formula & space group & system & functional & result & observed \\
\hline
cubic WNa$_{2}$O$_{4}$ & - & - & DFT (PBE) & cell parameter a 9.249 angstrom & a = 9.13 Å (298 K, diffraction) \\
fergusonite NbLaO$_{4}$ & C2/c & - & DFT (PBE) & cell parameter a 7.677 angstrom; b lattice parameter 11.72 angstrom; c-axis length 5.429 angstrom & a = 7.358, b = 11.538, c = 5.213 Å (single crystal, single-crystal X-ray diffraction, on the paper's own axes) \\
orthorhombic Ti$_{3}$NbO$_{8}$ & Cmmm & N incorporated on the O sublattice (site 2 of 3), doped with 12.5% nitrogen & DFT (PBEsol) & cell parameter a 6.551 angstrom; b lattice parameter 6.609 angstrom; c-axis length 5.970 angstrom; mean distance between the dopant and its 3 nearest neighbours 1.930 angstrom; per-atom volume change ΔV/V$_{0}$ 0.587 % & - \\
antiperovskite Sr$_{3}$NSb & Pm$\bar{3}$m & Bi incorporated on the Sb sublattice, 1 in every 7 substituted & DFT (PBE) & cell parameter a 5.221 angstrom; mean distance between the dopant and its 12 nearest neighbours 3.705 angstrom; per-atom volume change ΔV/V$_{0}$ 0.341 % & - \\